Calculated properties

Sn4Ag3ZnBa2 (P-4m2, no. 115)
functional: r2SCAN meta-GGA
DOS within ~0.2 eV of EF: 0.432 states/eV per atom

ZrS3 (P21/m), -1.5% uniaxial strain along [001]
functional: r²SCAN+rVV10
remark: doubtful
hole effective mass (harmonic mean over directions): 0.959 mₑ
experiment: unstrained ZrS3 (P21/m): hole mass 0.49 m_e (along a, nano-ARPES)

Cu6AgPt (P4/mmm, no. 123)
functional: DFT (PBEsol)
remark: doubtful
DOS within ~0.2 eV of EF: 0.290 states/eV per atom

GaAg2Co2Sb (P-6m2, no. 187)
functional: r2SCAN meta-GGA
DOS within ~0.2 eV of EF: 0.750 states/eV per atom

ZrAg2Cs2Se4 (C222, no. 21)
functional: DFT (PBEsol)
formation energy: -1.0 eV/atom

VZr2S4Se2 (P3m1, no. 156)
functional: r²SCAN+D3(BJ)
remark: doubtful: the gap is so narrow that the bands may be crossed or inverted
calculated energy band gap: 0.0 eV

β-quartz-type AlPO4
functional: WC
remark: doubtful: it includes the strain energy of another functional's geometry
formation energy: -2.6 eV/atom
experiment: AlPO4 (phase not stated): formation enthalpy -1733.8 kJ/mol, or -2.9949 eV/atom (single crystal, 298 K)

Sc2OsPd (P4/mmm), on the lattice of Sc2OsNi
functional: HSE06 hybrid DFT
DOS within ~0.2 eV of EF: 0.224 states/eV per atom
GH: 84.17 GPa
modulus of elasticity (Hill average): 219.0 GPa
second-order elastic constant C11: 314.9 GPa
second-order elastic constant C12: 127.4 GPa
second-order elastic constant C13: 117.3 GPa